Simulation summary

* 2H delafossite silver indium oxide: DFT-PBEsol (remark: without LO-TO splitting) highest optical phonon frequency at Γ 639 cm-1 [experimental value: AgInO2 (3-layer polytype, R-3m): highest zone-centre phonon = 614 cm⁻¹ (powder, Raman)]
* L10 NiFe (P4/mmm), +1.5% uniaxial strain along [001], other dimensions held: LAK density of states within about 0.2 eV of the Fermi energy 0.607 states/eV per atom, avg. Fermi velocity v_F 5.049 10⁵ m/s, spin polarization near the Fermi level -57.90 %, largest atomic spin magnetic moment 3.038 μ_B [experimental value: unstrained Fe0.5Ni0.5 (alloy, Fm-3m): ordered moment = 2.54 μB (single crystal, for Fe, 300 K, disordered, neutron scattering)]
* Ni8SiGe3 (P-6m2): LAK density of states within about 0.4 eV of the Fermi energy 0.534 states/eV per atom
* orthorhombic TiRu3O8 (Immm): DFT-r2SCAN lattice constant a 6.009 angstrom, unit-cell edge length b 6.464 angstrom, unit cell dimension c 6.491 angstrom, crystallographic density D_x 6.311 g/cm3, mean distance to the closest neighbouring atom 1.942 angstrom, smallest first-neighbour distance of oxygen 1.902 angstrom
* tetragonal InGeSbTe4 (I-4m2): DFT-r2SCAN density of states within about 0.2 eV of the Fermi energy 0.316 states/eV per atom
* HfZrTa2S8 (P2/m): PBE+D3(BJ) formation energy per atom -1.4 eV per atom
* trigonal CdGa2PbO6 (P-3m1): PBE+D3(BJ) crystallographic density D_x 7.268 g/cm3, mean distance to the closest neighbouring atom 2.029 angstrom, lattice constant a 3.387 angstrom, unit cell dimension c 12.76 angstrom, average nearest-neighbor distance at the 6-coordinate Pb site 2.229 angstrom
* trigonal Hg2Cd2S3Se (P3m1), -1.5% biaxial strain in the (11-20) plane: B3PW91 calculated E_gap 0.8 eV